Experimentally, Ta2O5 (Pmmm) has a volume of 12.73 Å³/atom (diffraction).
Task: estimate the DFT-r2SCAN result for orthorhombic tantalum oxide Ta2O5 (Pmm2, no. 25).
Answer: atomic volume 12.5 Å3/atom

When unstrained Te (P3121) is measured, the volume is 33.94 Å³/atom (diffraction).
Task: estimate the PBEsol+D3 result for trigonal Te (P3121) (+1.5% biaxial strain in the (0001) plane).
Answer: atomic volume 32.2 Å3/atom

Task: estimate the DFT-PBEsol result for monoclinic iridium nickel silicide IrNi3Si4 (Cc, no. 9) ([001] axis strained uniaxially by -0.8%).
Answer: atomic volume 12.4 Å3/atom

Task: estimate the SevenNet-0 (machine-learned potential) result for corundum-type Lu2S3 ([11-20] axis strained uniaxially by -2%).
Answer: atomic volume 23.8 Å3/atom

As measured, unstrained NaMnPO4 (Pnma) has a volume of 11.46 Å³/atom (diffraction).
Q: What does DFT-PBEsol give for maricite NaMnPO4 (Pnma, no. 62) ((100) biaxial strain, ε = -1.5%) (remark: not the ground state)?
A: The atomic volume is 11.6 Å3/atom.

Q: What does PBE+D3(BJ) give for hexagonal Al2SeS (P-6m2, no. 187) ((0001) biaxial strain, ε = +3%)?
A: The atomic volume is 23.9 Å3/atom.

Task: estimate the DFT-PBEsol result for TaNbN2 (P-6) (-1.5% biaxial strain in the (0001) plane).
Answer: atomic volume 11.0 Å3/atom

Task: estimate the DFT-PBEsol result for rhombohedral Mg2GeSiO6 (R3, no. 146).
Answer: atomic volume 9.3 Å3/atom

In the lab, unstrained YGa2 (P6/mmm) shows a volume of 21.10 Å³/atom (diffraction).
Q: What does DFT (LDA) give for hexagonal intermetallic YGa2 (P6/mmm, no. 191) ([0001] axis strained uniaxially by -3%)?
A: The atomic volume is 19.4 Å3/atom.

Q: What does PBE+D3(BJ) give for HfSnS4 (C2/m)?
A: The atomic volume is 22.3 Å3/atom.

Task: estimate the DFT-PBEsol result for trigonal Zn6Te5S (P31m, no. 157).
Answer: atomic volume 26.3 Å3/atom

Q: What does PET-OMAD-S (machine-learned potential) give for monoclinic titanium molybdenum nitride TiMo3N4 (C2/m, no. 12)?
A: The atomic volume is 9.7 Å3/atom.

As measured, HfO2 (P21/c) has a volume of 11.53 Å³/atom (diffraction).
Q: What does vdW-DF-cx give for tetragonal hafnium oxide HfO2 (P4_2/nmc, no. 137)?
A: The atomic volume is 11.0 Å3/atom.

Q: What does EAM (force field) give for orthorhombic intermetallic Fe4Co3Ni (Cmmm, no. 65)?
A: The atomic volume is 11.4 Å3/atom.

Q: What does PBE+D3 give for orthorhombic Al3PAs2 (Imm2, no. 44)?
A: The atomic volume is 22.5 Å3/atom.

Q: What does PBE+D3(BJ) give for rhombohedral titanium bismuth oxide TiBiO3 (R-3, no. 148)?
A: The atomic volume is 13.5 Å3/atom.